ordered In₀.₅Ga₁.₅O₃ [Cm, monoclinic]; GGA-PBE; volume: 12 Å³ per atom
ordered Sc₀.₆Al₀.₄N [C2/m, monoclinic]; r²SCAN; volume: 10 Å³ per atom
Cd₂P₃I [C2/c, monoclinic]; GGA-PBEsol; volume: 23 Å³ per atom; vs expt.: Cd2P3I (Cc): volume = 23.74 Å³/atom (diffraction)
half-Heusler NbRuSb; MACE-MPA-0 (machine-learned potential); volume: 20 Å³ per atom
anti-CdI2-type Ti₂O [P-3m1, trigonal]; GGA-PBEsol; volume: 12 Å³ per atom
MnFe₂Co [P4mm, tetragonal]; GGA-PBE; volume: 11 Å³ per atom
β-Sn [I4₁/amd, tetragonal]; GFN1-xTB (tight binding); volume: 22 Å³ per atom; vs expt.: volume = 27.05 Å³/atom (diffraction)
Ga₅AlP₆ [Pm, monoclinic]; GGA-PBE; volume: 21 Å³ per atom
Cd5STe4 [R3m]; GGA-PBE; volume: 34 Å³ per atom
wurtzite GaP [P63mc]; r²SCAN; volume: 20 Å³ per atom; vs expt.: GaP (F-43m): volume = 20.24 Å³/atom (diffraction)
monoclinic HfO₂ [P2₁/c, monoclinic]; LDA; volume: 11 Å³ per atom; vs expt.: volume = 11.53 Å³/atom (diffraction)
rock-salt SrS [Fm-3m, cubic]; GGA-PBEsol; volume: 27 Å³ per atom; vs expt.: volume = 27.14 Å³/atom (diffraction)
HfSiO₄ [Cmmm, orthorhombic]; GGA-PBE; volume: 10 Å³ per atom; vs expt.: HfSiO4 (I41/amd): volume = 10.73 Å³/atom (diffraction)
InAs; PBE+D3(BJ); volume: 29 Å³ per atom; vs expt.: volume = 27.79 Å³/atom (diffraction)
ordered ZnSe₀.₅S₀.₅ [P-4m2, tetragonal]; GGA-PBEsol; volume: 21 Å³ per atom
Si2GeC [Ama2]; GFN1-xTB (tight binding); volume: 17 Å³ per atom